First-principles data

r2SCAN+rVV10 predicts that Ge5P12Se5 [Pm, no. 6] has a calculated smallest direct gap of 0.42 eV. r2SCAN predicts that PbGeO4 [I4_1/a, no. 88] has a modulus of rigidity (G) of 48 GPa and an E-modulus of 132 GPa. r2SCAN+rVV10 gives HgCdAsBr [Pmma, no. 51] a formation enthalpy of -0.42 eV atom⁻¹. r2SCAN predicts that TlPb6BiNiSi6O21 [R3c] has a bulk modulus of 44 GPa. r2SCAN+U predicts that CaCo3O(PO4)3 [P2_1/m, no. 11] has a largest atomic magnetic moment of 3.02 Bohr magnetons and a μ_0M_s of 0.00 T. r2SCAN gives Li2Rh [I4/mcm, no. 140] a magnetization M of 0.00 μ_B/atom. r2SCAN+U gives CaCeCu2O4 [C2/m, no. 12] a density ρ of 4.83 g cm⁻³ and an energy above the lowest-energy combination of other phases of 28 meV atom⁻¹. r2SCAN+rVV10 predicts that tetrafluorophosphorane [Cmcm, no. 63] has a density ρ of 2.51 g cm⁻³, an energy above the lowest-energy combination of other phases of 28 meV atom⁻¹ and an E_coh per atom of 3.85 eV atom⁻¹. r2SCAN gives calcite-type gallium orthoborate (temperature: 300, grain: 20) a κ_ph ∥ c (300 K, BTE, r2SCAN) of 17.52 W/m·K. HSE06 with independent particles, at 589 nm predicts that Cs3MgTiBr9 [P6322] (wavelength: 589) has a HSE06 refractive index at 589 nm (for photon energies below the direct gap) of 2.00 and a 589 nm birefringence with the HSE06 hybrid functional (if the photon energy is less than the direct gap) of 0.019. r2SCAN+rVV10 gives Al2Ge7Se [I-4m2] a bulk modulus of 69 GPa. r2SCAN gives Sm2Pt2O7 [Fd-3m] (temperature: 300) a κ_L along the highest-κ direction at room temperature (r2SCAN, BTE) of 16.31 W/m·K, a directionally averaged lattice thermal conductivity κ_l at room temperature for a monoisotopic composition (Peierls–Boltzmann equation, r2SCAN) of 16.59 W/m·K, a fractional four-phonon contribution to the inverse lifetime of heat-carrying phonons at room temperature from Boltzmann transport theory at the r2SCAN level of 5.0 %, a phonon mean-free-path at a normalised accumulated thermal conductivity of 0.5 at room temperature (Peierls–Boltzmann equation, r²SCAN) of 208.6 nm, an a-axis lattice thermal conductivity at room temperature (r2SCAN, phonon BTE) of 16.31 W/m·K and a phonon thermal conductivity along b at room temperature from r²SCAN Boltzmann transport calculations of 16.31 W/m·K. r2SCAN gives the (22-1) facet of Ba2PbSc2S6 [C2/c, no. 15] (remark: perhaps lowered by a distortion) an E_surf of 0.55 J/m2. r2SCAN predicts that Al4TeS8 [F-43m, no. 216] has a formation enthalpy of -0.83 eV atom⁻¹. r2SCAN predicts that LaAcAl2O6 [Fm-3m] has a lowest optical phonon frequency at Γ of 28 cm⁻¹ and a highest Γ-point phonon frequency without LO–TO splitting of 755 cm⁻¹. r2SCAN+rVV10 predicts that SrSe3 [P-42_1m, no. 113] (temperature: 300) has a κ_ph ∥ c (300 K, BTE, r2SCAN) of 1.16 W/m·K. r2SCAN+rVV10 gives U2Mo [P6/mmm, no. 191] a density ρ of 17.77 g cm⁻³, an energy above the lowest-energy combination of other phases of 41 meV atom⁻¹, an E_coh per atom of 5.96 eV atom⁻¹ and a density of states at the Fermi energy of 1.33 per eV per atom. HSE06 gives stannite-type Cu2CdSiTe4 a calculated VBM–CBM gap of 1.30 eV. Eliashberg theory (on r2SCAN's linear response, with PBEsol's spin-orbit correction) gives TaGe2P4 [R3m, no. 160] (spin-orbit: if heavy) an isotropic Eliashberg T_c of 6.3 K, a superconducting transition temperature from anisotropic Eliashberg theory in r2SCAN, including any correction for spin-orbit coupling of 8.0 K, an electron-phonon interaction constant λ of 0.94, a logarithmic average phonon frequency ω_log in r2SCAN, including any spin-orbit correction of 11.0 meV, a Sommerfeld coefficient γ (r2SCAN, SOC-corrected where applicable) of 11.63 mJ/(mol K²) and a London magnetic penetration depth of the defect-free crystal (r2SCAN plus any SOC correction) of 137 nm. PBEsol predicts that Hf8S [P-62m] has a magnetization M of 0.00 μ_B/atom. r2SCAN gives the (111) facet of MgCu3 [Pm-3m, no. 221] an E_surf of 1.23 J/m2. r2SCAN gives KTlSe [Pnma] a clamped-ion permittivity ε_∞ computed with the r2SCAN functional of 5.54. HSE06, on the structure from r2SCAN+U, of the electrons alone, at long wavelengths predicts that AlCrV2O8 [P-1, no. 2] has a refr. index of 2.230 and a double refraction of 0.167. r2SCAN+U, with HSE06's ε∞ predicts that CuB2O4 [I-42d] has a static dielectric constant ε_0 of 5.9. Experimentally, it has a static permittivity of 5.3 (tetragonal, ceramic, 293 K, terahertz time domain spectroscopy).